Simulation summary

trigonal lanthanum(III) sulfide (La2S3) in P-3m1 was studied in OFR2, where its average volume per atom equals 25.8 Å3/atom. Measurements on La2S3 (Pnma) find a volume of 25.78 Å³/atom (diffraction).